Calculated properties

MgCa2F6 (P-31m), -1.5% uniaxial deformation along [0001]; HSE06; calculated E_g 9.01 eV
ordered Cd0.5Zn0.5S0.5Se0.5 (P-4m2); RS-DDH+SOC; calculated E_g 2.09 eV; vs observed: Cd0.5Zn0.5S0.5Se0.5 (wurtzite, P63mc): band gap = 2.43 eV (film, 300 K, optical transmission)
CaOBr (C2/m); mBEEF; calculated E_g 3.92 eV
CuBS2 (I-42d), +1% biaxial strain in the (110) plane; evGW0@r2SCAN; calculated E_g 2.54 eV; vs observed: CuBS2 (I-42d): optical gap = 3.61 eV (at an unstated temperature, by diffuse reflectance, on a powder)
TaWSiC3 (P3m1); TM; calculated E_g 0.00 eV
KMg2BO3Cl2 (R32); DD-RSH-CAM; calculated E_g 9.31 eV
HfSn2Se5Te (Cm); mTASK; calculated E_g 0.00 eV
Te2Se (R3m); LDA; calculated E_g 0.38 eV